Within r2SCAN+rVV10, barium aluminum tantalate (space group Fm-3m) is found to have a ΔEf of -3.38 eV per atom.

EuGe15SiTe31 (space group P1) was studied in r2SCAN+rVV10, where its mean atomic volume equals 33.4 Å³/atom.

GaLa2N2 (space group P2_1/m) was studied in r²SCAN, where its mean atomic volume equals 18.4 Å³/atom.

Ga3GeMgN5 (space group Cmc2_1) was studied in HSE06, where its calculated energy gap equals 2.75 eV.

Within G0W0 with spin-orbit coupling, AsNbO5 (space group P2_12_12_1) is found to have a calculated energy gap of 4.81 eV.

a (0001)-oriented Bi6Ca3Pb3Te16 surface (space group R-3m) was studied in r2SCAN+rVV10, where its WF equals 5.88 eV.

Within HSE06, Ga2GeN4Zn (space group Pmn2_1) is found to have a mean atomic volume of 11.4 Å³/atom.

AgCdGaHgS4 (space group Pc) was studied in mBJ, where its calculated Eg^dir − Eg (mBJ) equals 0.00 eV.

The (0001) surface of LaPaB4C2 (space group R-3m) was studied in r²SCAN, where its surface energy per unit area equals 1.41 J m-2.

Al2Mg6O9 (space group P-31m) was studied in r²SCAN, where its bulk modulus B0 equals 168 GPa.

ZnI2 (space group Ibam) was studied in HSE06+D3, where its mean atomic volume equals 35.8 Å³/atom.

Within HSE06, molybdenum(VI) oxide (space group R3c) is found to have a calculated energy gap of 3.69 eV. Experiment gives MoO3 (orthorhombic alpha-MoO3, Pnma) a band gap of 3.2 eV.

a (10-14)-oriented Co3Fe4 surface (space group R-3m) was studied in r²SCAN, where its WF equals 4.13 eV.

Within r²SCAN, Er3GaGe2Ru2 (space group Cmcm) is found to have a mean atomic volume of 19.7 Å³/atom.

Within r2SCAN+rVV10, the (011) surface of GdSc22AlTe12S24 (space group Pmm2) is found to have a surface energy per unit area of 0.62 J m-2.

BiC2PtTaTi2 (space group P2/m) was studied in r²SCAN, where its ΔEf equals -0.75 eV per atom.